{"compound": "ordered SnGe2Ta0.5Nb1.5Sb", "space_group": "I4mm", "method": "DFT (PBE)", "remark": "doubtful: it includes the strain energy of another functional's geometry", "energy of formation [eV/atom]": -0.25}
{"compound": "TiMoCo2", "space_group": "Fm-3m", "method": "DFT (PBE)", "elastic Debye temperature [K]": 411.8}
{"compound": "ordered Hf0.25Zr0.5Ti0.25N", "space_group": "P4mm", "method": "BLYP", "remark": "doubtful: it includes the strain energy of another functional's geometry", "energy of formation [eV/atom]": -1.65}
{"compound": "ordered BaCl0.4Br1.6", "space_group": "P4/n", "method": "DFT (PBEsol)", "remark": "doubtful", "hole mass (harmonic mean over directions) [m_e]": 1.400}
{"compound": "YSeH", "space_group": "P-6m2", "system": "-1.2% uniaxial strain along [11-20]", "method": "DFT-LDA", "lowest optical phonon at the zone centre (negative if imaginary) [cm⁻¹]": 196.7}
{"compound": "HfGe3O8", "space_group": "Immm", "method": "DFT (PBE)", "hole mass (harmonic mean over directions) [m_e]": 1.583}
{"compound": "Cs2NaInCl6", "space_group": "Fm-3m", "system": "+0.8% biaxial strain in the (001) plane", "method": "DFT (PBEsol)", "density [g/cm³]": 3.499, "mean distance to the nearest neighbour [Å]": 2.778, "shortest distance from Cl to its first shell of neighbours [Å]": 2.510, "longest distance from Cl to its first shell of neighbours [Å]": 2.767, "strain normal to the (001) plane [%]": -0.401}
{"compound": "C", "system": "nanosheet, +1% uniaxial strain in its plane, at right angles to a shortest lattice vector, other dimensions held", "method": "DFT (PBE)", "lowest optical phonon at the zone centre (negative if imaginary) [cm⁻¹]": 874.8}
{"compound": "ordered Ba0.5Sr0.5TiO3", "space_group": "Pm", "system": "+0.8% biaxial strain in the (100) plane", "method": "rigid-ion Morse (force field)", "remark": "doubtful", "energy relative to the unstrained cell [meV/atom]": 1.100, "mean in-plane stress, positive in tension [GPa]": 1.745}
{"compound": "Gd5GaAl2", "space_group": "I4/mcm", "method": "PBE+U", "energy of formation [eV/atom]": -0.32}
{"compound": "Ta3Ni4", "space_group": "R-3", "method": "DFT (PBE)", "density [g/cm³]": 13.14, "mean distance to the nearest neighbour [Å]": 2.477, "lattice constant a [Å]": 11.58, "lattice constant c [Å]": 5.079, "mean distance from the Ta site to its 10 nearest neighbours [Å]": 2.673}
{"compound": "Bi2O2Se", "space_group": "I4/mmm", "system": "+1.2% biaxial strain in the (110) plane", "method": "HSE06@PBE", "calculated smallest direct gap [eV]": 2.133}
{"compound": "WNbCN", "space_group": "P-6m2", "method": "PET-OMAD-S (machine-learned potential)", "volume [Å³/atom]": 12.1}
{"compound": "FeCo3", "space_group": "Cmmm", "system": "+0.75% uniaxial strain along [001]", "method": "BLYP", "volume [Å³/atom]": 11.6}
{"compound": "ordered Ga0.5Al0.5P", "space_group": "P3m1", "method": "DFT (PBEsol)", "lattice constant a [Å]": 3.852, "lattice constant c [Å]": 6.339, "density [g/cm³]": 3.235, "mean distance to the nearest neighbour [Å]": 2.362, "shortest distance from Ga to its first shell of neighbours [Å]": 2.363, "longest distance from Ga to its first shell of neighbours [Å]": 2.367}
{"compound": "tetradymite-type Sb2SeTe2", "system": "+3.6% uniaxial strain along [0001], other dimensions held", "method": "DFT-LDA", "remark": "without LO-TO splitting", "top optical phonon [cm-1]": 181, "observed": "unstrained Sb2SeTe2 (rhombohedral tetradymite-type, R-3m): highest zone-centre phonon 168 cm⁻¹ (300 K, polarised micro-Raman)"}